{"formula": "SiO2", "sg": "I-43m", "xc": "r2SCAN meta-GGA", "density ρ [g/cm3]": 1.78, "decomposition energy ΔEd (compound minus competing phases) [meV per atom]": 16, "cohesion energy [eV/atom]": 6.43, "measured": "SiO2 (cristobalite): cohesive energy = 1845 kJ/mol; SiO2 (tridymite, orthorhombic): density = 2.27 g/cm³"}
{"formula": "Ir2SiO6", "sg": "P21", "xc": "r2SCAN meta-GGA", "atomic volume [A^3/atom]": 10.8}
{"formula": "Fe3CuAl4", "sg": "I4/mmm", "xc": "DFT (PBEsol)", "ΔEf [eV/atom]": -0.33}
{"formula": "molybdenum(V) oxide", "sg": "Pmmn", "xc": "r²SCAN+U", "ΔEf [eV/atom]": -1.92}
{"formula": "Bi2Zn4Te7", "sg": "P3m1", "xc": "the learned potential PET-MAD, at its own relaxed structure and not DFT's", "volume after relaxation with a machine learning potential [A^3/atom]": 31.25, "MLIP formation energy (MLIP-relaxed structures) [eV/atom]": -0.453, "energy relative to competing phases from a machine-learning potential at its own optimized geometries [meV per atom]": 25}
{"formula": "Ni10Co7Fe6Si7O40", "sg": "P1", "xc": "r2SCAN meta-GGA", "remark": "the magnetic order is undecided", "net spin moment [μB per atom]": 0.24}
{"formula": "inverse spinel Mg2TiO4", "sg": "Imma", "xc": "r2SCAN meta-GGA", "B0 [GPa]": 160, "measured": "Mg2TiO4 (cubic inverse spinel, Fd-3m): bulk modulus = 166 GPa (powder, 300 K, high-pressure XRD)"}
{"formula": "Ni9Pt7", "sg": "R-3m", "xc": "r2SCAN meta-GGA", "atomic volume [A^3/atom]": 13.1}
{"formula": "AlV3N4", "sg": "P63/mmc", "xc": "r2SCAN meta-GGA", "net spin moment [μB per atom]": 0.00}
{"formula": "orthorhombic tungsten monophosphide", "xc": "r²SCAN+rVV10", "net spin moment [μB per atom]": 0.00}
{"formula": "Au3IrOF4", "sg": "P-1", "xc": "r2SCAN meta-GGA", "density ρ [g/cm3]": 9.21, "decomposition energy ΔEd (compound minus competing phases) [meV per atom]": 86, "cohesion energy [eV/atom]": 3.52, "density of states at the Fermi level [per eV per atom]": 0.33}
{"formula": "Rb4NaGeO3(NH)(NH2)", "sg": "C2/c", "xc": "r2SCAN meta-GGA", "net spin moment [μB per atom]": 0.00}
{"formula": "IrV2O5", "sg": "Cc", "xc": "r²SCAN+U", "highest magnetic moment on any atom [μB]": 1.42, "magnetic polarization J [T]": 0.42, "energy gain of the FM state over the most stable alternative spin configuration [meV per magnetic atom]": 11}
{"formula": "calcium monotelluride", "sg": "P63/mmc", "xc": "derived from diffusion Monte Carlo on cohesion (with LDA's fixed nodes) and from the RPA on formation and cohesion (on r²SCAN's orbitals)", "cohesive energy missed by the RPA [eV/atom]": 0.31}
{"formula": "Ag2Ta2Se5", "sg": "P21/m", "xc": "r²SCAN+rVV10", "density ρ [g/cm3]": 7.91, "decomposition energy ΔEd (compound minus competing phases) [meV per atom]": 28, "cohesion energy [eV/atom]": 4.70}
{"formula": "CuMg2GaS4", "sg": "I-4", "xc": "r2SCAN meta-GGA", "atomic volume [A^3/atom]": 20.6}
{"formula": "Ir2FeAl", "sg": "P4/mmm", "xc": "r2SCAN meta-GGA", "elastic shear modulus [GPa]": 119, "Young's modulus E [GPa]": 309}
{"formula": "MgB7", "sg": "Amm2", "xc": "the RPA on formation and cohesion (on r²SCAN's orbitals)", "E_f (RPA) [eV/atom]": -0.04, "RPA cohesive energy [eV/atom]": 5.10}
{"formula": "Ca3Fe2(SeO3)6", "sg": "R-3c", "xc": "r²SCAN+U", "density ρ [g/cm3]": 4.00, "decomposition energy ΔEd (compound minus competing phases) [meV per atom]": -16}
{"formula": "Li2AgF6", "sg": "P21/c", "xc": "HSE06 hybrid DFT", "calculated smallest direct band-gap energy Eg,dir [eV]": 2.23}
{"formula": "Rh4SbTe3", "sg": "Pm", "xc": "r2SCAN meta-GGA", "elastic shear modulus [GPa]": 38, "Young's modulus E [GPa]": 102}
{"formula": "ZnGa2S4", "sg": "Imma", "case": "(010) surface", "xc": "r2SCAN meta-GGA", "remark": "perhaps lowered by a distortion", "γ_surf [J m-2]": 0.05}
{"formula": "olivine-type calcium thiosilicate", "xc": "r²SCANh", "calculated smallest direct band-gap energy Eg,dir [eV]": 4.22, "density ρ [g/cm3]": 2.27, "decomposition energy ΔEd (compound minus competing phases) [meV per atom]": -42}
{"formula": "Fe2OsAl", "sg": "Pmmm", "xc": "r2SCAN meta-GGA", "atomic volume [A^3/atom]": 12.9}
{"formula": "CaCrO3", "sg": "Pnma", "xc": "r²SCAN+U", "net spin moment [μB per atom]": 0.00}
{"formula": "NiSc3O6", "sg": "P21/c", "xc": "r²SCAN+U", "net spin moment [μB per atom]": 0.00}
{"formula": "Hf3Ti4Fe16Sb", "sg": "P-43m", "case": "(100) facet", "xc": "r2SCAN meta-GGA", "γ_surf [J m-2]": 2.31}
{"formula": "Mn4WN5", "sg": "I-4", "case": "(120) facet", "xc": "r2SCAN meta-GGA", "γ_surf [J m-2]": 1.56}
{"formula": "bismuth arsenide", "sg": "C2/m", "case": "(100) facet", "xc": "r²SCAN+rVV10", "γ_surf [J m-2]": 0.28}
{"formula": "CoIr", "sg": "P-6m2", "case": "(20-21) facet", "xc": "r2SCAN meta-GGA", "γ_surf [J m-2]": 2.55}
{"formula": "Ca5P3", "sg": "Cmcm", "case": "(110) facet", "xc": "r²SCAN+rVV10", "γ_surf [J m-2]": 0.53}
{"formula": "TiGeO3", "sg": "R-3", "xc": "HSE06 with spin-orbit coupling", "difference between the direct and fundamental band gaps (HSE06+SOC) [eV]": 0.46, "SOC-induced band gap narrowing (HSE06) [eV]": 0.00}